Computed values

When Cu [Fm-3m] is calculated with GFN1-xTB (tight binding), the mean atomic volume is 14 Å3/atom. Measurements on Cu (Fm-3m) find a volume of 11.83 Å³/atom (diffraction).